DFT results

[PBEsol] La2RuCuZn4 in Amm2 (remark: without LO-TO splitting): highest-frequency Γ mode without LO–TO splitting = 196 1/cm
[PBEsol] NbRuSi in P-6m2 (remark: without LO-TO splitting): highest-frequency Γ mode without LO–TO splitting = 372 1/cm
[PBEsol+D4] magnesium selenide in #136, biaxial ε∥ = +0.8%, (100) plane (remark: without LO-TO splitting): highest-frequency Γ mode without LO–TO splitting = 315 1/cm
[r2SCAN+D3(BJ)] As4Se3 in R-3m, at 3 GPa (remark: without LO-TO splitting): highest-frequency Γ mode without LO–TO splitting = 281 1/cm
[HSE06] Ca₆InGaO₂ in #225, pressurized to 4 GPa (remark: without LO-TO splitting): highest-frequency Γ mode without LO–TO splitting = 361 1/cm
[r2SCAN] Be₃Zn₃S₅Se in #156 (remark: without LO-TO splitting): highest-frequency Γ mode without LO–TO splitting = 628 1/cm
[PBEsol] Ag₁₀PtAu in #69, biaxial ε∥ = -1.5%, (100) plane (remark: without LO-TO splitting): highest-frequency Γ mode without LO–TO splitting = 185 1/cm
[PET-OMat-S (machine-learned potential)] wurtzite cadmium telluride (remark: without LO-TO splitting): highest-frequency Γ mode without LO–TO splitting = 134 1/cm [measured: CdTe (F-43m): highest zone-centre phonon 141 cm⁻¹ (Raman scattering)]
[PET-OMAD-S (machine-learned potential)] NaSr₂LaS₄ in #10 (remark: without LO-TO splitting): highest-frequency Γ mode without LO–TO splitting = 263 1/cm
[r2SCAN] HfNiP in P-6m2, -1.2% biaxial strain in the (0001) plane (remark: without LO-TO splitting): highest-frequency Γ mode without LO–TO splitting = 468 1/cm
[MACE-MPA-0 (machine-learned potential)] Mg4ZnCdS6 in C2/m (remark: without LO-TO splitting): highest-frequency Γ mode without LO–TO splitting = 366 1/cm
[r2SCAN] Rb2GeF4Br2 in I4/mmm, +1.5% biaxial strain in the (100) plane (remark: without LO-TO splitting): highest-frequency Γ mode without LO–TO splitting = 582 1/cm
[PBEsol] KTlI₂ in #160, keeping the RbTlI₂ lattice (remark: without LO-TO splitting): highest-frequency Γ mode without LO–TO splitting = 98 1/cm
[r2SCAN] MoSi2-type Ti₂Pd in #139, uniaxially strained by -2.25% along [100] (remark: without LO-TO splitting): highest-frequency Γ mode without LO–TO splitting = 319 1/cm
[PBEsol+SOC] Na₃ClBr₂ in #164 (remark: without LO-TO splitting): highest-frequency Γ mode without LO–TO splitting = 213 1/cm
[PET-OMAD-S (machine-learned potential)] ScZrRhCu in #216, pressurized to 6 GPa (remark: without LO-TO splitting): highest-frequency Γ mode without LO–TO splitting = 246 1/cm